- SiC₂As₄ in No. 224: DFT-LDA average volume per atom 68.2 Å³/atom
- Mo₂WO₈ in No. 164: HSE06 hybrid DFT near-Fermi-level density of states (DOS, window half-width ≈ 0.4 eV) 0.215 states/eV per atom
- ZnLi₂GeS₄ in No. 121: r2SCAN-L (remark: doubtful) electron effective mass m* 0.31 m0
- CuHf in No. 129: DFT (PBEsol) average volume per atom 16.3 Å³/atom
- Sn2STe3 in P-3m1, on the lattice of Mo2STe3: optPBE-vdW near-Fermi-level density of states (DOS, window half-width ≈ 0.4 eV) 0.632 states/eV per atom
- ZnLiCsO₂ in No. 156: PBEsol+D3 calculated minimum direct band gap 1.996 eV
- Al₅InP₆ in No. 156: r2SCAN meta-GGA average volume per atom 21.4 Å³/atom
- MoS2 in R-3m, on the lattice of HfS2: vdW-DF (remark: doubtful; without LO-TO splitting) top zone-centre optical mode 297 cm-1; vs measured: unstrained MoS2 (P63/mmc): highest zone-centre phonon = 470 cm⁻¹ (300 K, infrared reflectivity)
- Ga₅InB₂Sb₈ in No. 160, under uniaxial strain of -2% in the [112̄0] direction: HSE06 hybrid DFT strain-induced change in total energy 2.838 meV/atom, σ_uniaxial (tensile > 0) -1.800 GPa
- B4P2AsSb in Pmm2: GFN1-xTB (tight binding) (remark: without LO-TO splitting) top zone-centre optical mode 743 cm-1
- AlInLi₂SeS₃ in No. 8: HSE06 hybrid DFT average volume per atom 21.8 Å³/atom
- MgRbAsBr₅Cl in No. 1: BEEF-vdW electron effective mass m* 1.38 m0
- Cu₃Ru in No. 65: BEEF-vdW (remark: without LO-TO splitting) top zone-centre optical mode 250 cm-1
- Ga₂InZnSr in No. 44: PET-OMAD-S (machine-learned potential) Voigt–Reuss–Hill shear modulus 28.51 GPa, Hill Young's modulus E_H 71.90 GPa, polycrystalline Poisson's ratio ν (Hill average) 0.261, polycrystalline longitudinal elastic wave velocity v_l 3.753 km/s, polycrystalline shear wave velocity 2.135 km/s, Debye temperature (elastic) 253.6 K
- InScYN₃ in No. 44, -1.5% (001) biaxial strain: DFT (PBEsol) strain-induced change in total energy 7.118 meV/atom, average in-plane normal stress (+ tensile, − compressive) -6.008 GPa
- Y₃B₂ in No. 166, lattice fixed to that of Y₃C₂: rVV10 lowest Γ-point phonon frequency excluding acoustic modes (imaginary reported as negative) 60.21 cm-1
- gamma-silicon nitride in No. 227, +3% biaxial strain parallel to (111), zero out-of-plane strain: HSE06 hybrid DFT calculated bandgap energy 4.08 eV; vs measured: unstrained Si3N4 (c (cubic), Fd-3m): band gap = 4.8 eV
- Mg3Hg3Se2S4 in Cm, on the lattice of Cd3Hg3Se2S4: DFT (PBEsol) calculated minimum direct band gap 0.760 eV
- GaAl₂B₂P₅ in No. 8, under uniaxial strain of +4.5% in the [010] direction: PET-OMAD-S (machine-learned potential) strain-induced change in total energy 14.95 meV/atom, σ_uniaxial (tensile > 0) 6.389 GPa
- Fe₆Ta₃ZrHf₂ in No. 65: r2SCAN+rVV10 net spin moment 0.30 μB/atom
- GaNiPt₂ in No. 123, +2.25% shear deformation between [001] and [100]: HSE12s (remark: doubtful: the cells may be in different spin or electronic states, so their differences needn't come from the stated change) near-Fermi-level density of states (DOS, window half-width ≈ 0.2 eV) 0.196 states/eV per atom, spin polarization near E_F -18.19 %, largest local spin magnetic moment μ_spin 1.608 Bohr magnetons, strain-induced change in total energy -26.05 meV/atom
- OsSi2 in Fm-3m, on the lattice of FeSi2: DFT (PBEsol) lowest Γ-point phonon frequency excluding acoustic modes (imaginary reported as negative) 390.3 cm-1
- lutetium(III) selenide in No. 167: DFT (PBEsol) ΔH_f -1.76 eV per atom
- PbCaNa₂Cl₆ in No. 146: DFT (PBEsol) ΔH_f -1.83 eV per atom